| Crystal | Space group | experiment | Theory | Remark | Result |
|---|---|---|---|---|---|
| LiCu3TiS4 | P-43m | - | r²SCAN | - | cohesion energy 4.28 eV/atom |
| celestine (SrSO4) | - | - | optB88-vdW | - | calculated band-gap energy 6.12 eV |
| eta-TiNi3 | P63/mmc | a = 5.109, c = 8.299 Å (η (hexagonal)) | PBE0 | - | unit-cell parameter a 5.035 Å; c-axis lattice parameter 8.241 Å |
| BaMn2Sb2 | I4/mmm, tetragonal | ordered moment 3.83 μB (tetragonal ThCr2Si2-type, single crystal, for Mn, 6 K, single-crystal neutron diffraction) | r²SCAN+D3 | D3 may have made this false | local spin moment on Mn 4.12 μ_B |
| orthorhombic BeSiN2 | Pna2_1, orthorhombic | - | BEEF-vdW | - | bulk modulus B0 219 GPa |
| rock-salt RbI | - | a = 7.34 Å (rock-salt, 298 K, powder X-ray diffraction) | vdW-DF-cx | - | unit-cell parameter a 7.340 Å |
| Na | Im-3m, cubic | volume 39.49 Å³/atom (293 K, diffraction) | rVV10 | - | cell volume per atom 35.2 Å3/atom |
| FeGe(OH)6 | P1, triclinic | - | revPBE+D3 | D3 may have made this false | cell volume per atom 7.6 Å3/atom |